In experiments on C6H10N22O4 (P-1), the volume is 10.11 Å³/atom (173 K, diffraction).
Q: What does PET-OMAD-S+D3(BJ) (machine-learned potential) give for C6H10N22O4 (P-1)?
A: The volume is 9.9 Å³ per atom.

Q: What does N12 give for Ir1 Ni3 Zr2 (R-3m) (remark: doubtful: it includes the strain energy of another functional's geometry)?
A: The formation energy is -0.55 eV per atom.

Q: What does rVV10 give for C8H21NO4Se (P-1)?
A: The formation energy is -0.35 eV per atom.

Task: estimate the DFT (PBEsol) result for As2 La2 Pt1 (P63/mmc).
Answer: volume 24.6 Å³ per atom